Simulation summary

CaMgW$_2$Se$_8$ (I$\bar{4}$, no. 82) by PET-OMAD-S (machine-learned potential) => lowest zone-centre optic mode frequency (negative when imaginary) 16.65 1/cm
ordered In$_{0.5}$Al$_{0.5}$As$_{0.5}$Sb$_{0.5}$ (Pmm2, no. 25), (100) in-plane biaxial strain of +1.5% by PET-OMAD-S (machine-learned potential) => cell volume per atom 28.9 Å³ per atom
cubic perovskite potassium trifluorozincate (Pm$\bar{3}$m, no. 221) by DFT (PBE) => cell volume per atom 14.1 Å³ per atom; vs experiment: volume = 13.29 Å³/atom (diffraction)
InGaAlSb3 (P3m1) by DFT (PBEsol) (remark: doubtful) => shear modulus (VRH average) 23.10 GPa, Hill Young's modulus E$_H$ 59.81 GPa, C11 80.24 GPa, C12 38.00 GPa, C13 26.35 GPa, C33 95.43 GPa
ordered Ta$_{0.5}$Nb$_{0.5}$STe (P$\bar{6}$m2, no. 187) by PBE+D3(BJ) => cell volume per atom 21.0 Å³ per atom
ordered In$_{0.5}$Al$_{0.5}$P (P$\bar{4}$m2, no. 115), (001) in-plane biaxial strain of -1% by DFT (PBE) (remark: without LO-TO splitting) => top zone-centre optical mode 405 1/cm
Nb$_2$Pt$_3$SSe$_9$ (P3m1, no. 156) by optB88-vdW => average DOS within approximately ±0.4 eV of the Fermi level 0.410 states/eV per atom
tin(IV) nitride (I$\bar{4}$3d, no. 220) by DFT (PBEsol) (remark: doubtful) => hole effective mass m$_h$* harmonically averaged over directions 0.888 m_0
SnGeBi2Te5 (R3m), -1% biaxial strain in the (0001) plane by rev-vdW-DF2 => (0001) out-of-plane strain 0.902 %
NiCu2Al (P2/m), -1% biaxial strain in the (001) plane by DFT (PBE) => maximum distance from Ni to its first-shell neighbors 2.702 Å
4H-silicon carbide, (11$\bar{2}$0) in-plane biaxial strain of -1% by EDIP (force field) => cell volume per atom 10.2 Å³ per atom; vs experiment: unstrained SiC (51-layer polytype, R3m): volume = 10.34 Å³/atom (diffraction)
Cd5MnS5Se (P3m1), at 0.5 GPa by r²SCAN+rVV10 => hole effective mass m$_h$* harmonically averaged over directions 0.474 m_0, maximum spin magnetic moment on a single atom 4.312 μ_B
CsInS2 (I4/mcm) by WC => formation enthalpy -1.05 eV atom⁻¹
ordered AlP$_{0.5}$As$_{0.25}$Sb$_{0.25}$ (Pmm2, no. 25) by PBE+D3 => hole effective mass m$_h$* harmonically averaged over directions 0.366 m_0, shear modulus (VRH average) 41.18 GPa, Hill Young's modulus E$_H$ 103.5 GPa
CaPbTi$_2$O$_6$ (P4mm, no. 99), +1.2% strain applied along the [110] axis by DFT (PBEsol) => calculated E$_{gap}$ 1.96 eV
RhCo (P4/mmm) by DFT (PBEsol) => calculated E$_{gap}$ 0.00 eV
Al$_3$P$_2$As (P3m1, no. 156), +1.5% strain applied along the [1$\bar{1}$00] axis by PET-OMAD-S (machine-learned potential) => strain energy per atom 1.592 meV per atom, longitudinal stress in uniaxial tension (+) or compression (−) 1.604 GPa
scandium tantalate (P$\bar{4}$m2, no. 115) by HSEsol => calculated E$_{gap}$ 4.00 eV
RuCoSi$_4$ (P4/mmm, no. 123) by SevenNet-0 (machine-learned potential) => C11 136.9 GPa, C12 166.0 GPa, C13 162.6 GPa, C33 256.8 GPa, C44 37.06 GPa
MgZnO2 (R3m) by PBE0@PBE => calculated E$_{gap}$ 4.19 eV; vs experiment: Mg0.5Zn0.5O (alloy): band gap = 4.5 eV (film, metastable solid solution)
SnSi$_2$ (C2/m, no. 12) by DFT (PBE) => cell volume per atom 25.0 Å³ per atom
CdSc2O4 (Fd-3m) by DFT (PBE) (remark: without LO-TO splitting) => top zone-centre optical mode 607 1/cm
Al$_8$C$_5$ (R$\bar{3}$m, no. 166) by SevenNet-l3i5 (machine-learned potential) => lowest zone-centre optic mode frequency (negative when imaginary) -140.2 1/cm
Mg4SSe2Te (Cm) by DFT (PBEsol) => cell volume per atom 26.8 Å³ per atom